DFT results

rock salt barium telluride in Fm-3m by r2SCAN meta-GGA → cell parameter a 7.063 Å, theoretical density 4.995 g/cm^3, mean NN distance 3.531 Å, mean separation ⟨d⟩ between barium and its 6 closest neighbors 3.531 Å [observed: a = 6.99 Å (powder, X-ray diffraction), density 5.13 g/cm³ (298 K)]
Pb3ZnTe4 in C2/m by GFN1-xTB (tight binding) (remark: without LO-TO splitting) → highest optical phonon frequency at Γ 154 cm^-1
hcp cadmium, at 3 gigapascals by DFT (PBEsol) → lowest q = 0 optical phonon frequency ν_opt (minus sign if imaginary) 43.49 cm^-1, phonon contribution to the basal-plane electrical resistivity at 300 K 5.959 μΩ-cm, e-ph resistivity at 300 K (I ∥ c) 7.872 μΩ-cm, electron-phonon interaction constant lambda 0.380, electron mean free path at 300 K 19.28 nm [observed: Cd (P63/mmc) at ambient pressure: resistivity 6.8 μΩ cm (in the basal plane, 298 K), electron–phonon coupling constant 0.38 (by McMillan's formula, inverted McMillan formula from Tc and the Debye temperature); Cd (hexagonal, P63/mmc) at ambient pressure: resistivity 7.79 μΩ cm (single crystal, along c, 273 K)]
IrSnTe4 in C2/m, under uniaxial strain of +3% in the [001] direction by r2SCAN meta-GGA → electronic density of states near the Fermi level (within about 0.2 eV) 0.434 states/eV per atom, strain energy per atom 6.977 meV atom⁻¹, σ_uniaxial (tensile > 0) 2.625 GPa
Sr3SSe2 in P-3m1, +1% strain along the [1-100] axis, no transverse cell relaxation by HISS → lowest q = 0 optical phonon frequency ν_opt (minus sign if imaginary) 77.93 cm^-1
NbVFe in Imma, biaxial ε∥ = +2.4%, (010) plane by DFT (PBEsol) → net magnetization 0.28 Bohr magnetons per atom
SrLiSb in P-6m2 by AM05 → E_form -0.83 eV per atom
Zn2Hg2SSeTe2 in Cmm2 by PET-OMAD-S (machine-learned potential) → average volume per atom 27.3 A^3/atom
AgInGa4S4Se4 in P-42m by PET-OMAD-S (machine-learned potential) → lowest q = 0 optical phonon frequency ν_opt (minus sign if imaginary) 21.79 cm^-1
IrB2 in P63/mmc by DFT (PBEsol) → average volume per atom 9.4 A^3/atom
Zr3PdZn2 in P4/mmm by r2SCAN meta-GGA (remark: without LO-TO splitting) → highest optical phonon frequency at Γ 190 cm^-1
La2Cu2Sn in Immm by HSE06 hybrid DFT → E_form -0.48 eV per atom
TaNbZn2 in P4/mmm by DFT (PBEsol) (remark: doubtful) → average band velocity magnitude at EF 5.644 10⁵ m/s
LaCuGa in C2/m by DFT (PBEsol) → electronic density of states near the Fermi level (within about 0.2 eV) 0.790 states/eV per atom, polycrystalline shear modulus in the Voigt-Reuss-Hill approximation 23.43 GPa, Hill Young's modulus EH 62.79 GPa, directionally averaged bare plasma frequency 3.376 eV, direction-averaged ρλ 16.29 10⁻¹⁶ Ω m², Poisson's ratio from the Hill-averaged bulk and shear moduli 0.340
Ba2O2Te in C2/m by MACE-MPA-0 (machine-learned potential) → lowest q = 0 optical phonon frequency ν_opt (minus sign if imaginary) 64.12 cm^-1
Hf4NiAl in I422 by MACE-MPA-0 (machine-learned potential) → bulk elastic modulus 131 GPa
CdPdNiIn in F-43m, at the lattice parameters of MgPdNiIn by SOGGA11 → net magnetization 0.00 Bohr magnetons per atom
SrYAuSe3 in Cmcm by r²SCAN+SOC → E_form -1.69 eV per atom
ZrTiZn10 in C2/m by HISS → calculated Eg 0.00 eV
Ga5N3P2 in R3m by PET-MAD-S 1.6 (machine-learned potential) → polycrystalline shear modulus in the Voigt-Reuss-Hill approximation 71.13 GPa, Hill Young's modulus EH 179.7 GPa, single-crystal elastic constant C11 219.1 GPa, single-crystal elastic constant C12 65.42 GPa, single-crystal elastic constant C13 74.05 GPa, single-crystal elastic constant C33 283.4 GPa
As4Se3 (tetraarsenic triselenide) in R-3m, at 4.5 gigapascals by r²SCAN+D3(BJ) → cell parameter a 3.719 Å, unit-cell edge length c 36.34 Å, theoretical density 6.141 g/cm^3, mean NN distance 2.587 Å, shortest Se–neighbor distance in the first coordination shell 2.589 Å, distance from Se to its farthest first-shell neighbor 2.742 Å
Zr4Te3Se in I4mm by DFT-LDA → average volume per atom 22.5 A^3/atom
CdLa3O in Pm-3m, under uniaxial strain of +1% in the [110] direction by r2SCAN meta-GGA (remark: without LO-TO splitting) → highest optical phonon frequency at Γ 338 cm^-1
WRh in P4/mmm by DFT-LDA → single-crystal elastic constant C13 232.1 GPa, single-crystal elastic constant C33 567.7 GPa, single-crystal elastic constant C44 219.3 GPa, Poisson's ratio from the Hill-averaged bulk and shear moduli 0.279, longitudinal wave speed cL in a polycrystal 5.915 km s⁻¹, S-wave velocity of the polycrystalline material 3.277 km s⁻¹
InGa5As6 in P3m1 by revPBE0 → average volume per atom 24.1 A^3/atom
Na2Ca2SbBi in P4mm by DFT (PBEsol) → lowest q = 0 optical phonon frequency ν_opt (minus sign if imaginary) -31.86 cm^-1
Pb3Sn2S3Se2 in R3m, at 2 gigapascals by PET-OMAD-S (machine-learned potential) → average volume per atom 25.0 A^3/atom
KTaAs2 in I-42d, biaxial ε∥ = +0.8%, (001) plane by r2SCAN meta-GGA → strain energy per atom 0.445 meV atom⁻¹, ⟨σ∥⟩ (tension positive) 0.266 GPa
Li2MgSnSe4 in P2/m by r2SCAN meta-GGA → lowest q = 0 optical phonon frequency ν_opt (minus sign if imaginary) 63.59 cm^-1
La2AuCu in P4/mmm by HSE06 hybrid DFT → calculated Eg 0.00 eV
Ru4Zr3Ge in Im-3m by r2SCAN meta-GGA → calculated Eg 0.00 eV
YInO3 (yttrium indium oxide) in R3c by HSE06 hybrid DFT → calculated Eg 4.26 eV [observed: YInO3 (P63cm): band gap 3.8 eV (powder, diffuse reflectance edge)]